DFT results

AgCu2VSe4 (P-42m), (001) surface
functional: DFT (r2SCAN)
IP: 4.31 eV

TlSrMg2CdV3O12 (C2/c), temperature: 300
functional: Boltzmann equation in PET-MAD, on a structure that the potential relaxed and DFT didn't
coherence (tunnelling) conductivity normalised to total κL at 300 K (BTE, MLIP force constants): 44.91 %
4-phonon scattering normalised by total scattering for heat-transporting modes at 300 K (phonon Boltzmann equation, MLFF): 13.0 %
mean free path above which phonons carry half of the heat at 300 K (Boltzmann transport, machine-learned potential): 3.4 nm
lattice thermal conductivity along the a axis at 300 K from the Boltzmann transport equation with a machine learning interatomic potential: 1.17 W m⁻¹ K⁻¹
bb component of the lattice thermal conductivity tensor at 300 K (BTE with MLIP force constants): 1.02 W m⁻¹ K⁻¹
κL along c at 300 K (MLIP-BTE): 1.49 W m⁻¹ K⁻¹

SiC (P-3m1)
functional: hybrid DFT (HSE06)
volume: 10.5 Å3/atom
observed: SiC (24-layer polytype, R3m): volume = 10.37 Å³/atom (diffraction)

PaNbO5 (Pbcm)
functional: DFT (r2SCAN)
incompressibility: 169 GPa